Simulation summary

At the PBEsol+D3(BJ) level, neutral v_Sn (site 3 of 3) in ordered Sn0.5Si0.5C (space group No. 156) (36-atom supercell) (remark: doubtful: the moment doesn't fit the electron count, so bands are partly filled on this k-mesh) shows a M_tot per cell of 2.16 μB and a largest local spin magnetic moment μ_spin of 0.660 μB.
According to SCAN, TiKO3 (space group No. 25) has an electronic DOS in a window of about ±0.4 eV centered on the Fermi energy of 0.480 states/eV per atom.
According to PET-OMat-S (machine-learned potential), neutral v_C in Ti2Hf2CN3 (space group No. 166) (32-atom supercell, elemental reference states) has a formation energy of 1.9 eV.
According to LDA (VWN), MoReS4 (space group C2/m) has an electronic DOS in a window of about ±0.4 eV centered on the Fermi energy of 0.409 states/eV per atom.
At the DFT-PBE level, neutral v_P (site 2 of 2) in ordered InP0.5As0.5 (space group No. 156) (32-atom supercell, elemental reference states) (remark: doubtful) shows a formation energy of 2.3 eV.
According to HSEsol, the (111) surface of SnCs2Cl6 (space group No. 225) (film 11.5 angstroms in thickness) has a theoretical direct gap Eg,dir of 4.064 eV. Experiment gives bulk SnCs2Cl6 (Fm-3m) an optical gap of 4.89 eV (powder, diffuse reflectance).
At the DFT-PBEsol level, a neutral Ge vacancy (site 3 of 3) in Si2CGe (space group Pm) (24-atom cell) shows an electronic DOS in a window of about ±0.4 eV centered on the Fermi energy of 0.171 states/eV per atom.
At the PW91 level, ZnCdMn4S8 (space group F-43m) shows a net magnetic moment μ of 0.6 μB per atom.
At the DFT-r2SCAN level, the (100) surface of tetragonal ZrO2 (film 9.0 angstroms in thickness) shows an E_vac − E_VBM of 5.3 eV.
At the DFT-PBEsol level, 6H-SiC (space group No. 186) shows a lattice parameter along the a axis of 3.085 angstrom and a lattice constant c of 15.14 angstrom. As measured, SiC (P63mc) has a = 3.081, c = 15.17 Å (6H, 298 K).
At the DFT-PBE level, Ga2NAs (space group No. 115) shows a theoretical E_LUMO − E_HOMO of 0.000 eV.
According to DFT-PBE, the (010) surface of ordered Hf0.5Ti0.5Si2 (space group No. 38) (film 7.2 angstroms in thickness) has a vacuum work function of 4.5 eV.
At the DFT-PBE level, the (11-20) surface of NaAuTe (space group P63/mmc) (7.1 Å film) shows an E_vac − E_CBM of 3.6 eV.
At the PBE+D3(BJ) level, WMoSe2Te2 (space group Pm) shows an average electron effective mass of 0.55 m_e.
According to DFT-PBE, the (11-20) surface of Ga3SbAs2 (space group No. 156) (film 8.4 angstroms in thickness) has an E_vac − E_CBM of 3.9 eV.
At the DFT-PBE level, the (11-20) surface of Al3Ir (space group No. 194) (film 4.3 angstroms in thickness) shows a surface energy per unit area of 1.3 J/m2.